CsNa3PbO4 (P-1): calculated and measured properties

Volume: expt.: 18.12 Å³/atom (293 K, diffraction) | calculated: r2SCAN 18.04 Å³/atom